ordered Mg0.375Hg0.125Zn0.5Te [P3m1, no. 156] was studied in PBEsol, where its calculated minimum direct band gap equals 0.592 eV. Measurements on MgTe (F-43m) at ambient pressure find a band gap of 3.5 eV (quoted in the Experimental column of Table 1). MgTe [F-43m] (at 4.5 GPa) was studied in HSE06, where its calculated minimum direct band gap equals 3.748 eV and its reciprocal of the direction-averaged inverse hole effective mass equals 0.420 m₀. Li2SrGeSe4 [I-42m] was studied in r2SCAN, where its calculated minimum direct band gap equals 1.682 eV. Within GW (G0W0@r2SCAN), ordered SnS0.4Se0.4Te0.2 [R3m, no. 160] ((10-10) biaxial strain, ε = +0.8%) (remark: doubtful) is found to have a calculated minimum direct band gap of 0.241 eV. MgCd2SSe2 [Imm2] was studied in HSE06, where its calculated minimum direct band gap equals 2.155 eV, its arithmetic mean of the Voigt and Reuss shear moduli equals 17.58 GPa, its Young's modulus E in the Hill approximation equals 47.45 GPa, its ν (Hill average) equals 0.350, its isotropic aggregate VP equals 4.098 km/s and its polycrystalline shear wave velocity equals 1.969 km/s. ordered Hg0.8Zn0.2Se0.2Te0.8 [I-4m2, no. 119] was studied in HSE06, where its calculated minimum direct band gap equals 0.209 eV. Experiment gives unstrained HfO2 (monoclinic, P21/c) a smallest direct gap of 5.61 eV (powder, 300 K, diffuse reflectance). Within HSE06, HfO2 [P42/nmc] (+4.5% shear strain between [001] and [110]) is found to have a calculated minimum direct band gap of 6.492 eV, an elastic strain energy of 1.614 meV per atom and a shear stress σs of 1.067 GPa. C18H12N4 [P-1, no. 2] was studied in AM05, where its calculated minimum direct band gap equals 1.502 eV. Within Hartree-Fock+SOC, KIrSe2 [P-3m1, no. 164] is found to have a calculated minimum direct band gap of 8.490 eV. In5Ga2AsSb6 [R3m, no. 160] was studied in revPBE0, where its calculated minimum direct band gap equals 0.559 eV. Within evGW0@PBEsol, Cs2InBiI6 [Fm-3m, no. 225] ((111) biaxial strain, ε = +1.5%) is found to have a calculated minimum direct band gap of 1.026 eV. HfSi2O6 [C2, no. 5] was studied in GW (G0W0@PBEsol), where its calculated minimum direct band gap equals 7.835 eV. HfS2 [P-3m1] (on the lattice of HfSe2) was studied in HSE06, where its calculated minimum direct band gap equals 2.875 eV. Within MS2, Pb3Cl4Br2 [P-3m1, no. 164] is found to have a calculated minimum direct band gap of 3.381 eV. Within HSEsol, ordered W0.25Mo0.75S0.25Se1.75 [Pm, no. 6] is found to have a calculated minimum direct band gap of 1.711 eV. Experiment gives unstrained BaMoO4 (scheelite, I41/a) an optical gap of 4.5 eV (powder, ball-milled 5 h at 500 rpm, crystallite size 24 nm, UV-Vis absorption). Within PBEsol, scheelite-type BaMoO4 [I41/a] (+3% biaxial strain in the (001) plane) is found to have a calculated minimum direct band gap of 3.990 eV. Within LDA, Pb3MoO6 [C2/m, no. 12] is found to have a calculated minimum direct band gap of 0.923 eV. C6H3I2NSe3 [P-1, no. 2] was studied in GW (G0W0@HSE06), where its calculated minimum direct band gap equals 1.867 eV. As measured, unstrained La2Sn2O7 (pyrochlore, Fd-3m) has a band gap of 4.3 eV. La2Sn2O7 [Fd-3m, no. 227] (uniaxial strain ∥ [001]: -3%) was studied in revTPSS, where its calculated minimum direct band gap equals 2.780 eV. Within HSE06, YWN3 [R3c, no. 161] is found to have a calculated minimum direct band gap of 2.635 eV. Within PBEsol, PbZnSSe [R3m, no. 160] (at the lattice parameters of HgZnSSe) is found to have a calculated minimum direct band gap of 0.907 eV. ordered MoS1.5Te0.25Se0.25 [P1, no. 1] was studied in TM, where its calculated minimum direct band gap equals 1.439 eV. Experiment gives ZnS (sphalerite, F-43m) a band gap of 3.6 eV (at Γ). Within GW (G0W0@r2SCAN), ZnS [P3m1, no. 156] is found to have a calculated minimum direct band gap of 3.434 eV. Within SCAN+rVV10, Ta3N5 [Cmcm, no. 63] (applied [001]–[010] shear of +2.25%) is found to have a calculated minimum direct band gap of 1.753 eV.